Calculated properties

DFT (PBEsol) run on chalcopyrite silver aluminum selenide in I-42d, uniaxial strain ∥ [100]: -2% (remark: doubtful) finished: mean electronic relative permittivity = 7.403, long-wavelength refractive index (mean over directions) = 2.721 [observed: unstrained AgAlSe2 (chalcopyrite, I-42d): refractive index 2.47]
r2SCAN meta-GGA run on Fr4Ag3AuS4 in C2/m finished: mean electronic relative permittivity = 4.029, long-wavelength refractive index (mean over directions) = 2.007
DFT (PBEsol) run on Na₂LaBiSe₂S₂ in P2/m finished: mean electronic relative permittivity = 7.155, long-wavelength refractive index (mean over directions) = 2.675
DFT (PBEsol) run on K2LiScBr6 in I4/m finished: mean electronic relative permittivity = 3.600, long-wavelength refractive index (mean over directions) = 1.897, birefringence (extraordinary less ordinary index) = -0.008
r2SCAN meta-GGA run on InAl₄SbAs₄ in Imm2, pressurized to 6 GPa (remark: doubtful) finished: mean electronic relative permittivity = 9.046, long-wavelength refractive index (mean over directions) = 3.008
AK13 run on GaVO₄ (gallium vanadate) in I4₁/amd, in the unit cell of ScVO₄ finished: mean electronic relative permittivity = 4.841, long-wavelength refractive index (mean over directions) = 2.200, birefringence (extraordinary less ordinary index) = 0.049
r²SCAN+D3(BJ) run on Li₂CaMgBrCl₅ in P1 finished: mean electronic relative permittivity = 2.854, long-wavelength refractive index (mean over directions) = 1.689
DFT (PBEsol) run on Ba₄SbI₅ in C2/m (remark: doubtful: differences from other cells or methods may come from unequal k-meshes, smearings or other settings) finished: mean electronic relative permittivity = 4.549
r²SCAN+D3(BJ)-ATM run on AgZnHgI5 in P1 finished: mean electronic relative permittivity = 4.285, long-wavelength refractive index (mean over directions) = 2.070
DFT (PBEsol) run on K3Ag2AuCl6 in C2/m finished: mean electronic relative permittivity = 2.397, long-wavelength refractive index (mean over directions) = 1.548
DFT (PBEsol) run on Sr₂Lu₂Cu₂SeS₅ in Cm (remark: doubtful) finished: mean electronic relative permittivity = 7.252, long-wavelength refractive index (mean over directions) = 2.693
r2SCAN meta-GGA run on SrPbF6 in Fm-3m finished: mean electronic relative permittivity = 1.915, long-wavelength refractive index (mean over directions) = 1.384, birefringence (extraordinary less ordinary index) = 0.000
r2SCAN meta-GGA run on NaAlPoTe in Ima2 finished: mean electronic relative permittivity = 7.209, long-wavelength refractive index (mean over directions) = 2.685
GAM run on LuTaO₄ (lutetium tantalate) in I4₁/a finished: mean electronic relative permittivity = 4.447, long-wavelength refractive index (mean over directions) = 2.109, birefringence (extraordinary less ordinary index) = -0.059 [observed: LuTaO4 (M'-type fergusonite, P2/a, P2/c): electronic permittivity 4.18 (ceramic, 300 K, infrared reflectivity fit)]
r2SCAN meta-GGA run on Ti₂Rh₂SbAs in P-4m2 (remark: doubtful) finished: mean electronic relative permittivity = 17.36, long-wavelength refractive index (mean over directions) = 4.167
EV93 run on SrO (strontium oxide) in P6₃mc, in the unit cell of BaO finished: mean electronic relative permittivity = 3.225, long-wavelength refractive index (mean over directions) = 1.796, birefringence (extraordinary less ordinary index) = 0.064 [observed: unstrained SrO (Fm-3m): electronic permittivity 3.31 (square of refractive index, labelled sodium D line), refractive index 1.87 (at 589.3 nm, 293 K)]
r²SCAN+D3(BJ) run on SrGaAlTe4 in P4/nbm (remark: doubtful) finished: mean electronic relative permittivity = 7.490, long-wavelength refractive index (mean over directions) = 2.737
DFT (PBEsol) run on ordered Cd₀.₂Zn₀.₈Te in P3m1, (0001)-plane biaxial strain: +1% (remark: doubtful) finished: mean electronic relative permittivity = 8.841, long-wavelength refractive index (mean over directions) = 2.973
r²SCAN+D3(BJ)-ATM run on MgZn₃S₃Se in R3m finished: mean electronic relative permittivity = 5.180, long-wavelength refractive index (mean over directions) = 2.276, birefringence (extraordinary less ordinary index) = -0.030
DFT (PBEsol) run on Ge₄TeSeS₄ in P1 finished: mean electronic relative permittivity = 6.812, long-wavelength refractive index (mean over directions) = 2.610
DFT-LDA run on ZrGe2O6 in P-31m, +2.25% shear strain between [11-20] and [0001] finished: mean electronic relative permittivity = 4.610, long-wavelength refractive index (mean over directions) = 2.147
DFT-LDA run on Ca₂PtO₄ in Cmmm finished: mean electronic relative permittivity = 4.414, long-wavelength refractive index (mean over directions) = 2.101
SOGGA11 run on B₂PAs in P-4m2, pressurized to 8 GPa (remark: doubtful) finished: mean electronic relative permittivity = 9.977, long-wavelength refractive index (mean over directions) = 3.159
DFT (PBEsol) run on NaLiCdO₂ in P3m1, (11-20)-plane biaxial strain: +1.5% (remark: doubtful) finished: mean electronic relative permittivity = 4.543, long-wavelength refractive index (mean over directions) = 2.131
r2SCAN meta-GGA run on KRbMg₃GeP₄ in P2 finished: mean electronic relative permittivity = 5.887, long-wavelength refractive index (mean over directions) = 2.426
SOGGA11 run on Al₆P₅As in P-4m2 (remark: doubtful) finished: mean electronic relative permittivity = 8.911, long-wavelength refractive index (mean over directions) = 2.985
r2SCAN meta-GGA run on LiO (lithium peroxide) in P4₂/mnm finished: mean electronic relative permittivity = 2.448, long-wavelength refractive index (mean over directions) = 1.565, birefringence (extraordinary less ordinary index) = -0.140
DFT-LDA run on GeN in Pnnm (remark: doubtful) finished: mean electronic relative permittivity = 6.779, long-wavelength refractive index (mean over directions) = 2.604
GAM run on ordered RbBr₀.₇₅I₀.₂₅ in Cmmm finished: mean electronic relative permittivity = 2.588, long-wavelength refractive index (mean over directions) = 1.609
r2SCAN meta-GGA run on GaB₅P₆ in P31m finished: mean electronic relative permittivity = 9.207
DFT (PBEsol) run on TiSiO4 in Cmmm (remark: doubtful) finished: mean electronic relative permittivity = 5.713, mean lattice thermal conductivity at 300 K = 24.06 W/(m K), mean lattice thermal conductivity at 300 K with a single isotope of each element = 24.25 W/(m K), long-wavelength refractive index (mean over directions) = 2.390
DFT (PBEsol) run on In₂SbAsS₆ in Pmn2₁ (remark: doubtful) finished: mean electronic relative permittivity = 9.722, long-wavelength refractive index (mean over directions) = 3.118